First-principles data

We ran HSE06@PBE on Pb2GeSiO8 in C2/m (on the lattice of Sn2GeSiO8) and found that its calculated band gap is 2.61 eV.

We ran MS2 on NbO4Zr in P2_1/m, No. 11 (pressurized to 6 GPa) and found that its calculated band gap is 0.00 eV.

When Cr3Si-type AlNb3 (under biaxial strain of -3% in the (001) plane, other dimensions fixed) is calculated with GGA-PBEsol, the calculated band gap is 0.00 eV. Measurements on unstrained AlNb3 (Pm-3n) find a band gap of 0 eV (a metal, no gap).

We ran rev-vdW-DF2 on WMoS2Te2 in P3m1 (+4.5% shear strain between [1-100] and [11-20]) (remark: doubtful: the k-points may have missed a band edge, or a crossing of bands) and found that its calculated band gap is 0.15 eV.

We ran r²SCAN on CoMnSc in Imma, No. 74 (applied [010]–[001] shear of +2.25%) (remark: not the ground state) and found that its calculated band gap is 0.00 eV.

We ran HSE06@PBE on AlBN2 in P3m1, No. 156 (applied [1-100]–[11-20] shear of +1.5%) and found that its calculated band gap is 5.55 eV.

When C5Si3Ta3 in Cm, No. 8 is calculated with MS2, the calculated band gap is 0.00 eV.

We ran GW (G0W0@PBE) on pyrite-type RuS2 in Pa-3, No. 205 and found that its calculated band gap is 0.53 eV. In experiments on it, the band gap is 1.25 eV (pyrite, n-type).

When CIn2S in P3m1, No. 156 ((0001) in-plane biaxial strain of -1%) is calculated with HSE, the calculated band gap is 0.47 eV.

We ran HSEsol on O2Si in P3_121, No. 152 and found that its calculated band gap is 7.76 eV. Experimentally, it has a band gap of 9.0 eV (quartz, approximate).

We ran GGA-PBE on BiF4Na in R-3m, No. 166 and found that its calculated band gap is 4.44 eV.

When AlBr2Cl2Cu in Cm, No. 8 is calculated with PBEsol+D3(BJ), the calculated band gap is 1.50 eV. Measurements on AlBr2Cl2Cu (alloy, P-42c) find an optical gap of 4.39 eV (diffuse reflectance onset).

When Au4Li12O11S in Amm2, No. 38 is calculated with r²SCAN, the calculated band gap is 1.83 eV.

We ran GW (G0W0@PBEsol) on Ga4SSe2Te in P3m1, No. 156 and found that its calculated band gap is 1.25 eV.

When wurtzite BeO is calculated with PBE0, the calculated band gap is 10.08 eV. When it is measured, the band gap is 10.6 eV.

We ran revTPSS on SnTe4W in P-6m2, No. 187 and found that its calculated band gap is 0.00 eV.

We ran r²SCAN on y-O7Si2Y2 (uniaxial [100] strain of +2%) and found that its calculated band gap is 5.84 eV.

We ran GGA-PBEsol on CoPd in R-3m, No. 166 (uniaxial [0001] strain of +1.5%) and found that its calculated band gap is 0.00 eV. When unstrained Pd0.5Co0.5 (alloy) is measured, the band gap is 0 eV (metallic, no gap).

When Cl3Hf in P6_3/mcm, No. 193 is calculated with HSEsol, the calculated band gap is 0.00 eV.

When PtSnTe4 in C2/m, No. 12 is calculated with HSEsol, the calculated band gap is 0.00 eV.

When CdHg2Te3 in Imm2, No. 44 (using the Hg2ZnTe3 cell parameters) is calculated with DFT-LDA, the calculated band gap is 0.00 eV.

When Hf2ZrS6 in R-3 is calculated with PBE0@PBE, the calculated band gap is 2.38 eV.

When Li3SbS4 in P-43m is calculated with r²SCAN, the calculated band gap is 3.13 eV.

We ran GGA-PBEsol on S2SeSn4Te in Cmmm, No. 65 (using the Pb4S2SeTe cell parameters) and found that its calculated band gap is 0.00 eV.

When InB3P4 in P-43m (+0.8% uniaxial strain along [111]) is calculated with r²SCAN (remark: doubtful: so small a gap may close between the k-points), the calculated band gap is 0.06 eV.

We ran HSE06@PBE on AgH2NaO2 in Pma2, No. 28 and found that its calculated band gap is 2.73 eV.

When PbSrTi2O6 in Fm-3m (+1% uniaxial strain along [001]) is calculated with AM05, the calculated band gap is 1.84 eV. As measured, Pb0.5Sr0.5TiO3 (alloy) has an optical gap of 3.55 eV (film).

When Ge4SSe3 in Pm, No. 6 (pressurized to 6 GPa) is calculated with GW (G0W0@PBE), the calculated band gap is 0.30 eV. As measured, GeS0.25Se0.75 (alloy, Pnma) has a band gap of 1.27 eV (nanostructure, diffuse reflectance).

When Bi2O3 in Fd-3m, No. 227 ((111) in-plane biaxial strain of -0.5%) is calculated with r²SCAN+D3(BJ), the calculated band gap is 2.91 eV. Experiment gives unstrained Bi2O3 (α, monoclinic, P21/c) a band gap of 2.8 eV.

When rock-salt TiN in Fm-3m (-1% uniaxial strain along [001]) is calculated with GGA-PBEsol, the calculated band gap is 0.00 eV. Measurements on unstrained TiN (rock-salt (B1), Fm-3m) find a band gap of 0 eV (a metal, no gap).

When Co2MoSi in Fm-3m, No. 225 (using the CrCo2Si cell parameters) is calculated with WC, the calculated band gap is 0.00 eV.

When ScInN2 in R-3m is calculated with LAK, the calculated band gap is 2.50 eV.